Simulation summary

When Ti2SbTe2 (P63/mmc) is calculated with r²SCAN, the V/N is 26 Å^3/atom.
We ran r²SCAN+rVV10 on ordered Cd1.5Zn3.5Cl8 (P-1, #2) and found that its V/N is 24 Å^3/atom.
We ran r²SCAN+rVV10 on MoAlZn2Mg12Te16 (I-42m, #121) and found that its V/N is 33 Å^3/atom.
We ran r²SCAN on Ti7NiO16 (P21/m, #11) and found that its V/N is 11 Å^3/atom.
We ran r²SCAN on CaY15In15SiO48 (P1) and found that its V/N is 13 Å^3/atom.
When ZnInO5P (Pnma, #62) is calculated with r²SCAN+rVV10, the V/N is 12 Å^3/atom.
We ran r²SCAN on In3Ta6C4 (P-6m2, #187) and found that its V/N is 15 Å^3/atom.
We ran r²SCAN on SnGa2Ta5 (Fmmm, #69) and found that its V/N is 17 Å^3/atom.
When Mg2Be3(PO4)3(OH)·6H2O (P63) is calculated with r²SCAN, the V/N is 9 Å^3/atom.
When magnesium selenide (P63/mmc, #194) is calculated with r²SCAN+rVV10, the V/N is 24 Å^3/atom.
We ran r²SCAN+U on NiV2O6 (P-1) and found that its V/N is 11 Å^3/atom. Experiment gives it a volume of 10.88 Å³/atom (diffraction).
We ran HSE06+D3 on TlHoSe2 (R-3m) and found that its V/N is 27 Å^3/atom.